We ran r2SCAN on Ba2AuNiSb2 in P-6m2 and found that its minimum optical phonon frequency ω_min at the Γ point (imaginary modes negative) is 41.55 1/cm.

When RuVCoGa in F-43m is calculated with r2SCAN, the magnetic moment is 0.3 μB/atom. Measurements on RuVCoGa (alloy, Pm-3m) find a saturation moment per atom of 0.21 μB (5 K, VSM magnetisation isotherm up to 40 kOe).

When TiCrP in P-62m (+2.4% biaxial strain in the (0001) plane) is calculated with LAK, the density of states N(E) averaged over approximately EF ± 0.2 eV is 0.476 states/eV per atom.

We ran r2SCAN on KRbCu2C4 in P4/mmm and found that its atomic volume is 24 Å^3/atom.

We ran PET-OMat-S (machine-learned potential) on Na3PuO4 in Fmmm (+2.4% biaxial strain in the (001) plane) (remark: without LO-TO splitting) and found that its highest Γ-point phonon frequency is 590 1/cm.

We ran PBEsol on Si2HfVN4 in R3m and found that its ΔEf is -0.8 eV atom⁻¹.

We ran AM05 on Ge5SSe2Te2 in R-3m (at 3 GPa) and found that its computed band gap is 0.0 eV.

When AsS in P6_3mc is calculated with HSE06+D3(BJ) (remark: doubtful), the density of states N(E) averaged over approximately EF ± 0.2 eV is 0.686 states/eV per atom.

We ran OFR2 on ScAgGa in P-6m2 and found that its ΔEf is -0.5 eV atom⁻¹.

We ran r2SCAN on InGa2Sc3N6 in Amm2 (+1% biaxial strain in the (001) plane) and found that its computed minimum direct energy gap is 0.670 eV.

When Ni2In in Pnma (+1.5% uniaxial strain along [001], other dimensions held) is calculated with GAM, the density of states N(E) averaged over approximately EF ± 0.4 eV is 0.807 states/eV per atom.

When SrAg2SnS3Se in P2 is calculated with MN15 (remark: doubtful: it includes the strain energy of another functional's geometry), the E − E(P1 ordering) is 0.301 meV/atom.